Computed values

Ba2AgSb in Fm-3m (+1% biaxial strain in the (110) plane, other dimensions held) was studied in MACE-MPA-0 (machine-learned potential), where its strain energy equals 1.456 meV atom⁻¹ and its average in-plane normal stress (+ tensile, − compressive) equals 0.613 GPa.

Within r2SCAN meta-GGA, NaAuC2N2 in R-3 (+1% biaxial strain parallel to (0001), zero out-of-plane strain) (remark: doubtful) is found to have a directional harmonic mean hole mass ⟨1/mh*⟩⁻¹ of 0.459 m₀.

Within GGA-PBE, SiPb in P63/mmc is found to have a DOS near EF (about ±0.2 eV) of 0.590 states/eV per atom, an isotropic shear modulus μ (Hill approximation) of 16.64 GPa, an E_Hill of 44.92 GPa, a single-crystal elastic constant C11 of 59.70 GPa, a single-crystal elastic constant C12 of 38.97 GPa and a single-crystal elastic constant C13 of 44.45 GPa.

InAlAsSb in Pmm2 was studied in PET-MAD-S 1.6 (machine-learned potential), where its cell volume per atom equals 28.7 A^3/atom.

Sr3NiIrO6 (strontium nickel iridium oxide) in R-3c was studied in GGA-PBEsol, where its calculated bandgap equals 0.00 eV.

galena (lead sulfide) (at a pressure of 8 GPa) was studied in GGA-PBE, where its cell volume per atom equals 24.0 A^3/atom. Experimentally, PbS (Fm-3m) at ambient pressure has a volume of 26.15 Å³/atom (diffraction).

Within r2SCAN meta-GGA, Al2NAs in P3m1 is found to have a DOS near EF (about ±0.4 eV) of 0.216 states/eV per atom.

Within MACE-MPA-0 (machine-learned potential), SbGaAs2 in R3m is found to have a cell volume per atom of 28.7 A^3/atom.